WC predicts that BaCaMg in No. 107 (-1% (110) biaxial strain) (remark: doubtful: it relaxed to a cell whose proportions differ from the given one's by over 8%) has an atomic volume of 37.6 Å³/atom.
RPA@r2SCAN predicts that HfIrNbTa in No. 216 has a heat of formation of -0.46 eV per atom.
PET-MAD-S 1.6 (machine-learned potential) predicts that Cs3RbLi2P2 in Pm (remark: without LO-TO splitting) has an ω_max(Γ) of 517 cm^-1.
In the lab, unstrained Nb2GaC (P63/mmc) shows a = 3.13, c = 13.56 Å (powder) and a density of 7.73 g/cm³ (theoretical density from lattice parameters). r²SCAN gives Nb2GaC MAX phase in P63/mmc (+1.2% biaxial strain in the (11-20) plane) an a-axis length of 3.159 angstrom, a c-axis length of 13.71 angstrom, a ρ of 7.574 g/cm3, an average nearest-neighbor distance of 2.352 angstrom, a min. Nb–1NN distance of 2.186 angstrom and a distance from Nb to its farthest first-shell neighbor of 2.205 angstrom.
WC predicts that Ir3Mg in No. 44 has a theoretical band gap of 0.00 eV.
r2SCAN+D3(BJ)-ATM predicts that Na2Rb2Se4Ti in No. 21 (remark: doubtful) has a conduction-band effective mass of 2.09 mₑ.
Experimentally, Se (P3121) has a band gap of 1.8 eV (0 K). rMGGAC gives Se in No. 20 a theoretical band gap of 2.02 eV.
r2SCAN+D3(BJ)-ATM gives Ba5MgS6 in No. 12 (remark: without LO-TO splitting) an ω_max(Γ) of 250 cm^-1.
rVV10 gives Bi2SSn2Te4 in No. 160 (remark: doubtful) a conduction-band effective mass of 0.36 mₑ.
LDA gives In2AlGaN3Sb in Pm an atomic volume of 16.4 Å³/atom.
SevenNet-l3i5 (machine-learned potential) predicts that Ag4La3LuO4 in No. 107 has a heat of formation of -1.93 eV per atom.
HSE predicts that CoCu2O4Pb in No. 123 has an atomic volume of 13.7 Å³/atom.